Computed values

ordered Sn0.5Ge0.5O [Cmc21, #36]; r2SCAN meta-GGA; calculated smallest direct gap 2.460 eV
CsCrP2Se7 [C2], +0.5% uniaxial strain along [100]; MACE-MPA-0 (machine-learned potential); energy relative to the unstrained cell 0.088 meV/atom; uniaxial stress, positive in tension 0.178 GPa
VHI [P63/mmc, #194], under 2 GPa; DFT (PBE); change in volume -4.922 %
LiScNi2O4 [P4/mmm, #123]; DFT (PBE); calculated band gap 0.00 eV
TiNbC2 [P4/mmm, #123]; DFT-LDA; volume 10.4 Å³/atom
Ga6Al2TeSe7 [P3m1, #156]; HSE06@PBE; calculated band gap 1.19 eV
β-silicon carbide, +3% shear, axes [001] and [110]; GFN1-xTB (tight binding); energy relative to the unstrained cell 5.602 meV/atom; shear stress 5.311 GPa
Ta2Nb3C5 [Immm], +0.75% uniaxial strain along [100]; PET-OMAD-S (machine-learned potential); energy relative to the unstrained cell 0.610 meV/atom; uniaxial stress, positive in tension 2.321 GPa
ordered Ga0.5Al0.5Sb [P3m1, #156], biaxially strained by -4.5% in the (11-20) plane; DFT (PBE); lowest optical phonon at the zone centre (negative if imaginary) 30.73 cm⁻¹
AlAs (aluminum arsenide) [P63/mmc, #194]; DFT (PBE); volume 22.6 Å³/atom; vs measured: AlAs (F-43m): volume 22.67 Å³/atom (diffraction)
SrMnTiSe4 [Imma, #74], biaxially strained by -1.5% in the (001) plane; PET-OMat-S (machine-learned potential); energy relative to the unstrained cell 2.516 meV/atom; mean in-plane stress, positive in tension -1.002 GPa
EuBi3 [P4/mmm, #123], cell parameters taken from EuSn3; DFT-LDA; net moment 0.00 μB/atom
Ba2NbSnO6 [P4/mmm, #123], under 15 GPa; DFT (PBE); change in volume -10.61 %
TaTiPd2Si4 [Pm, #6], under 2.5 GPa; DFT (PBEsol); density of states within about 0.2 eV of the Fermi level 0.370 states/eV per atom
SnGe2SiO8 [Immm, #71], +4.5% [001] uniaxial strain; PBE+D3; hole mass (harmonic mean over directions) 1.497 m_e
Ga2NP [P3m1]; PBE+D4; volume 15.7 Å³/atom
RbSn2N3O12 [R-3, #148]; MACE-MPA-0 (machine-learned potential) (remark: without LO-TO splitting); top optical phonon 889 cm-1
SnCSi6 [R3m, #160]; PET-OMat-S (machine-learned potential); shear modulus (Hill average) 51.22 GPa; Young's modulus (Hill average) 129.2 GPa; elastic constant C11 167.1 GPa; elastic constant C12 61.83 GPa; elastic constant C13 44.72 GPa; elastic constant C33 175.9 GPa
In2GaAlP4 [P3m1, #156]; DFT (PBE); shear modulus (Hill average) 37.23 GPa; Young's modulus (Hill average) 94.41 GPa; elastic constant C11 119.8 GPa; elastic constant C12 44.88 GPa; elastic constant C13 33.81 GPa
ε-ditungsten carbide, biaxially strained by +1.2% in the (10-10) plane; DFT (PBEsol); density of states within about 0.2 eV of the Fermi level 0.583 states/eV per atom; energy relative to the unstrained cell 6.911 meV/atom; mean in-plane stress, positive in tension 7.369 GPa
Mn2HgSeTe2 [P3m1, #156]; DFT (PBEsol) (remark: not the ground state); energy of formation -0.02 eV/atom
NaAlH4 (sodium alanate) [I41/a, #88], biaxially strained by -1.5% in the (001) plane; HSE06@PBE; calculated smallest direct gap 5.913 eV
LiInSn2O6 [Pmm2, #25], biaxially strained by -1% in the (001) plane; DFT (PBEsol); volume 13.6 Å³/atom
SnO2 (tin dioxide) [P6222, #180]; PET-OMat-S (machine-learned potential); volume 23.1 Å³/atom; vs measured: SnO2 (P42/mnm): volume 11.97 Å³/atom (diffraction)
CoPdNi2Ge4 [Pm, #6]; DFT (PBE) (remark: doubtful: the average over energy may be far from the value at the Fermi level itself, and can even change the other way); density of states within about 0.2 eV of the Fermi level 0.318 states/eV per atom
SiO2 (silica) [Cc, #9], -4.5% [100] uniaxial strain; r2SCAN meta-GGA; calculated smallest direct gap 6.299 eV; vs measured: unstrained SiO2 (P42/mnm): optical gap 8.75 eV (single crystal, 290 K, optical absorption threshold)
ordered Mg0.5Zn0.5O [P3m1, #156], -1.5% [0001] uniaxial strain; DFT (PBEsol); volume 11.8 Å³/atom
Co2OS [R-3m, #166], opposite spins on successive (0001) layers; DFT-LDA; net moment 0.00 μB/atom
Zn3PBi [Pmm2], +0.8% biaxial strain in the (001) plane; MACE-MPA-0 (machine-learned potential); energy relative to the unstrained cell 0.349 meV/atom; mean in-plane stress, positive in tension 0.307 GPa
rock salt potassium fluoride, [001] axis strained by +2%, remaining dimensions unchanged; r2SCAN+D3(BJ)-ATM (remark: without LO-TO splitting); top optical phonon 202 cm-1; vs measured: unstrained KF (Fm-3m): highest zone-centre phonon 185.8 cm⁻¹
MnSb2F12, sheet, uniaxial strain εyy = +1.5%, y in-plane and ⊥ shortest lattice vector; r2SCAN meta-GGA; lattice constant a 5.086 Å; lattice constant b 5.601 Å; mean distance to the nearest neighbour 1.911 Å; height between the outermost atoms 7.350 Å; shortest distance from Mn to its first shell of neighbours 2.113 Å; longest distance from Mn to its first shell of neighbours 2.126 Å
CaHfAs2 [R-3m, #166]; rev-vdW-DF2 (remark: without LO-TO splitting); top optical phonon 220 cm-1